Simulation summary

Q: What does BEEF-vdW give for the mercury zinc sulfide Hg3ZnS4 [P-43m] (P-43m order)?
A: The calculated band gap is 0.18 eV.

Task: estimate the HSE06+D3(BJ) result for C7Br9N [Fdd2] (remark: doubtful).
Answer: hole mass (harmonic mean over directions) 3.254 m_e

Q: What does HSE06 give for dialuminum tritelluride [Imm2]?
A: The volume is 32.5 Å³/atom.

Task: estimate the PBEsol result for the tungsten aluminum carbide W2AlC [P6_3/mmc].
Answer: elastic constant C33 371.6 GPa, elastic constant C44 139.9 GPa, Poisson's ratio (Hill average) 0.292, longitudinal speed of sound in a polycrystal 5.316 km/s, transverse speed of sound in a polycrystal 2.882 km/s and elastic Debye temperature 406.5 K

Task: estimate the HSE06+D3 result for C7H5NO5 [P-1] (-0.75% biaxial strain in the (001) plane).
Answer: calculated band gap 3.58 eV

Task: estimate the r²SCAN result for palladium diphosphide [Pa-3] (on the lattice of NiP2).
Answer: bulk modulus 320 GPa

Task: estimate the HSE06 result for titanium orthosilicate [I4_1/a] (+4.5% uniaxial strain along [110]).
Answer: calculated band gap 3.94 eV

Q: What does LDA give for TaCo intermetallic [P4/mmm]?
A: The volume is 13.3 Å³/atom.

Task: estimate the r2SCAN+D3(BJ) result for the silver iodide AgI4 [C2/m] (remark: doubtful: the average over energy may be far from the value at the Fermi level itself, and can even change the other way).
Answer: density of states within about 0.2 eV of the Fermi level 0.475 states/eV per atom

Task: estimate the r²SCAN result for Ba2CoOsO6 [P4/mmm] (P4/mmm order with 67% unlike pairs).
Answer: density of states within about 0.4 eV of the Fermi level 0.358 states/eV per atom, spin polarisation near the Fermi level 30.81 % and largest spin moment on one atom 2.870 μB

Q: What does TASK give for Ga3Al2N2Sb3 [Cm]?
A: The density of states within about 0.2 eV of the Fermi level is 0.062 states/eV per atom.

Task: estimate the PBEsol+DMFT result for the titanium vanadium selenide Ti2VSe6 [C2/m] (on the lattice of Mo2VSe6).
Answer: largest lasting moment of a d shell in the paramagnet 0.765 μB, largest instantaneous moment of a d shell 1.953 μB and mass enhancement of the quasiparticles 1.450

Q: What does rev-vdW-DF2 give for the niobium tungsten titanium telluride NbWTi2Te8 [Pmm2]?
A: The density of states within about 0.4 eV of the Fermi level is 0.627 states/eV per atom.

Q: What does MACE-MPA-0 (machine-learned potential) give for the lanthanum iridium iron boride LaIrFeB2 [I-4m2]?
A: The lowest optical phonon at the zone centre (negative if imaginary) is 84.22 cm⁻¹.

Q: What does CHGNet 0.3.0 (machine-learned potential) give for the lanthanum nickel hafnium oxide La2NiHfO6 [R-3] (remark: not the ground state)?
A: The volume is 13.2 Å³/atom.

Task: estimate the MACE-MPA-0 (machine-learned potential) result for La2Pt3Cd3 [Amm2].
Answer: bulk modulus 58 GPa

Q: What does MACE-MPA-0 (machine-learned potential) give for MgHgPbSnTe4 [P2/m] (remark: without LO-TO splitting)?
A: The top optical phonon is 162 cm-1.

Task: estimate the rVV10 result for the hafnium gold nitride Hf3AuN [Pm-3m] (+2% biaxial strain in the (110) plane, other dimensions held).
Answer: density of states within about 0.2 eV of the Fermi level 0.583 states/eV per atom, energy relative to the unstrained cell 15.99 meV/atom and mean in-plane stress, positive in tension 6.989 GPa

Measurements on Sc5Sn3 (P63/mcm) find a volume of 22.85 Å³/atom (diffraction).
Q: What does MACE-MPA-0 (machine-learned potential) give for Sc5Sn3 intermetallic [P6_3/mcm]?
A: The volume is 23.6 Å³/atom.

Q: What does MACE-MPA-0 (machine-learned potential) give for PtGaAlCu6O8 [F-43m]?
A: The lowest optical phonon at the zone centre (negative if imaginary) is -33.15 cm⁻¹.

Task: estimate the rVV10 result for MoMnS4Cl [P4/nmm].
Answer: net moment 0.00 μB/atom

Q: What does PET-OMAD-S (machine-learned potential) give for Ag4InGa intermetallic [Cmcm] (-0.5% biaxial strain in the (100) plane)?
A: The energy relative to the unstrained cell is 0.399 meV/atom and the mean in-plane stress, positive in tension is -0.743 GPa.

Q: What does r²SCAN give for Ti2FeCu9 [P4/mmm] (on the lattice of Ti2FeNi9)?
A: The density of states within about 0.4 eV of the Fermi level is 0.929 states/eV per atom, the spin polarisation near the Fermi level is -4.41 % and the largest spin moment on one atom is 2.953 μB.

Task: estimate the r²SCAN result for Rh2Al2Sn [P-3m1] (on the lattice of Rh2In2Sn).
Answer: bulk modulus 77 GPa